First-principles data

Al₂Co₄NbTi in #123 by PET-OMat-S (machine-learned potential) -> formation energy -0.5 eV/atom
Al₃In₂P₄As in #160 by LAK (remark: doubtful: it includes the strain energy of another functional's geometry) -> formation energy -0.6 eV/atom
CdS in P63/mmc by HSE06 -> computed band gap 1.7 eV; vs observed: CdS (phase not stated): band gap = 2.5 eV (macroscopic crystal)
CdHgSSe in R3m, -1% biaxial strain in the (0001) plane by PET-MAD-S 1.6 (machine-learned potential) -> energy relative to the unstrained cell 1.512 meV/atom, mean in-plane stress, positive in tension -0.862 GPa
Zn₃HgS₂Se₂ in #156 by MACE-MPA-0 (machine-learned potential) -> shear modulus (Hill average) 24.09 GPa, Young's modulus (Hill average) 63.40 GPa, elastic constant C11 89.84 GPa, elastic constant C12 44.47 GPa, elastic constant C13 34.96 GPa, elastic constant C33 108.5 GPa
Ta₂O₅ in #65 by PBE -> volume 14 Å³/atom; vs observed: Ta2O5 (Pmmm): volume = 12.73 Å³/atom (diffraction)
NbMo3Se8 in Pm by LDA (remark: doubtful: it includes the strain energy of another functional's geometry) -> formation energy -0.7 eV/atom
AlGa₅N₆ in #156, +1% axial strain along [11-20] at fixed cross-section by PBE0@PBE -> computed band gap 4.0 eV
InSe, sheet by r²SCAN -> ionization energy 6.2 eV
PbSn₃S₂Se₂, sheet, strained +4.5% along both in-plane axes by PBEsol -> energy relative to the unstrained cell 26.97 meV/atom, mean in-plane stress, positive in tension 1.988 N/m
Sr₂LiGe₃ in #58, -2% [010] uniaxial strain by PBE -> density of states within about 0.4 eV of the Fermi level 0.237 states/eV per atom
h-BN in P63/mmc, -2% uniaxial strain along [11-20] by GW (G₀W₀@PBEsol) -> computed band gap 5.2 eV; vs observed: unstrained BN (hexagonal, P63/mmc): band gap = 6.4 eV (approximate)
Ca2TiMoO6 in P4/mmm, on the lattice of Ca2TiMnO6 by r²SCAN -> computed band gap 0.0 eV
Fe2Co2N in P4/mmm, +0.8% biaxial strain in the (001) plane by PBE -> net magnetic moment 1.6 μB/atom
Pb₄SSe₂Te in #25, biaxial ε∥ = -1.5%, (001) plane by rev-vdW-DF2 -> longest distance from Pb to its first shell of neighbours 3.384 Å, strain normal to the (001) plane 0.552 %
MoS₂, sheet, strained +1.5% along both in-plane axes by LDA -> ionization energy 6.1 eV